[LDA] Ti2Ni3Rh3 [No. 166]: density of states N(E) averaged over approximately E_F ± 0.2 eV = 0.889 states/eV per atom
[SCAN] TaCu [No. 221]: density of states N(E) averaged over approximately E_F ± 0.2 eV = 0.362 states/eV per atom, ⟨v_F⟩ = 3.478 10⁵ m/s
[GGA-PBEsol] Ir4MgZnTi2 [No. 139]: density of states N(E) averaged over approximately E_F ± 0.2 eV = 0.131 states/eV per atom
[HSE] KFeAlH6 [P312], on the lattice of KOsAlH6: theoretical min. direct gap = 3.481 eV
[GGA-PBEsol] Sc3ZrPt2 [P4/mmm]: formation energy = -0.82 eV/atom
[LDA] InAl3P3Sb [No. 25], +2% uniaxial deformation along [001]: electron band mass = 0.31 m_e
[HSE] Mg3CdPbSeTe4 [No. 8], at the lattice parameters of Mg3CdHgSeTe4: theoretical min. direct gap = 2.339 eV
[MS1] NiAs-type ScTe [No. 194], -2.4% uniaxial deformation along [11-20]: theoretical energy band gap = 0.00 eV
[PET-MAD-S 1.6 (machine-learned potential)] Li2PbF6 [P321]: volume = 11.9 A^3/atom
[r²SCAN+rVV10] MnFeCo4Ga2 [No. 166], R-3m ordering, 50% unlike pairs (remark: doubtful: it includes the strain energy of another functional's geometry): formation energy = -0.24 eV/atom
[GGA-PBEsol] Li2Ti7Nb6O30 [No. 143], -4.5% uniaxial deformation along [1-100] (remark: doubtful: the cell isn't fully relaxed): electron band mass = 2.83 m_e
[HSE06+D3(BJ)] α-tetrathiafulvalene (C6H4S4) [P21/c] (remark: doubtful): electron band mass = 1.29 m_e
[HSE] HfGeO4 [No. 119], at the lattice parameters of TiGeO4: theoretical min. direct gap = 6.370 eV, Voigt–Reuss–Hill shear modulus = 36.91 GPa, aggregate Young's modulus Y (VRH) = 106.5 GPa, C11 = 523.6 GPa, C12 = 215.2 GPa, C13 = 248.9 GPa
[GGA-PBEsol] GaAl4P4As [I-4] (remark: without LO-TO splitting): ω_max(Γ) = 432 cm-1
[HSEsol] C3NH5Br, 2D slab: theoretical energy band gap = 5.24 eV
[r²SCAN] double perovskite Sr2AlNbO6, +3% (001) biaxial strain (remark: doubtful): hole effective mass (harmonic mean over directions) = 1.225 m_e
[GGA-PBEsol] U2NiZnSn2 [No. 187], +2% (0001) biaxial strain: lattice parameter a = 4.922 Å, length of lattice vector c = 5.582 Å, D_calc = 11.88 g/cm³, average nearest-neighbor distance ⟨d_NN⟩ = 2.790 Å, minimum first-shell coordination distance d_min of Zn = 2.791 Å, distance from Zn to its farthest first-shell neighbor = 3.166 Å
[HISS] Ba2UZnO6 [No. 225], +1.5% (001) biaxial strain: theoretical min. direct gap = 4.464 eV
[GGA-PBEsol] Zn3PdGa3Sn2 [P-62m]: D_calc = 7.484 g/cm³, average nearest-neighbor distance ⟨d_NN⟩ = 2.654 Å, lattice parameter a = 7.512 Å, length of lattice vector c = 3.401 Å, average distance from the Zn site to its first coordination shell = 2.642 Å
[PET-OMat-S (machine-learned potential)] Zr2CrHf2Mn [No. 63], at the lattice parameters of Zr2CrTi2Mn: Voigt–Reuss–Hill shear modulus = 37.58 GPa, aggregate Young's modulus Y (VRH) = 105.3 GPa, Hill-averaged Poisson ratio = 0.401, longitudinal sound velocity v_l (polycrystalline) = 4.600 km s⁻¹, polycrystalline transverse sound velocity = 1.873 km s⁻¹, θ_D from elastic constants = 247.0 K
[SevenNet-0 (machine-learned potential)] MnSO4 [No. 15] (remark: not the ground state): volume = 14.3 A^3/atom [measured: MnSO4 (Cmcm): volume 12.09 Å³/atom (diffraction)]
[r²SCAN+rVV10] BaSrCuO2F2 [Cmcm]: formation energy = -2.87 eV/atom
[GGA-PBEsol] Ru2Ni3Al3Si2 [Amm2]: volume = 12.0 A^3/atom
[HSE06@PBE] AlPO4 [No. 181], +2% (0001) biaxial strain: theoretical energy band gap = 7.39 eV [measured: unstrained AlPO4 (phase not stated): optical gap 8.1 eV]